AcMnGe [P4/nmm] by GGA-PBEsol -> PBEsol-calculated μ_0M_s 0.00 T
CsF₄Ho [P4/mmm, No. 123] by r2SCAN+rVV10 -> volume per atom 21.4 A^3/atom
CaCuN [P4/mmm] by r²SCAN -> volume per atom 15.3 A^3/atom
Br₂F₄LiOs [I4/m, No. 87] by r²SCAN -> enthalpy of formation -1.76 eV per atom
Fe₅Nb₂O₁₂ [P1, No. 1] by r2SCAN+U -> enthalpy of formation -2.13 eV per atom
YBO3 [Cmcm] by r2SCAN+U -> net magnetic moment μ 0.00 μB/atom
CsHgSe₃Y [Cmcm, No. 63] by GGA-PBE -> volume per atom 32.8 A^3/atom [lab value: volume = 30.65 Å³/atom (153 K, diffraction)]
Heusler Au₂InY by r²SCAN -> bulk modulus 101 GPa
Co3Ga2Ge2 [R3m] by r²SCAN -> mass density 8.59 g/cm3, cohesive energy per atom 4.04 eV per atom, D(EF) 0.264 per eV per atom
CaFe2O4-type O₄SrY₂ by r²SCAN -> enthalpy of formation -3.63 eV per atom
Ba₂LuO₆Ta [Fm-3m, No. 225], compare: mixture by LDA -> V_LDA 14.13 A^3/atom, E_form calculated within the LDA -3.548 eV per atom
Br₃CaIn [Cmcm, No. 63] by G0W0@r2SCAN -> computed Eg,dir − Eg (G0W0, no excitonic effects) 0.29 eV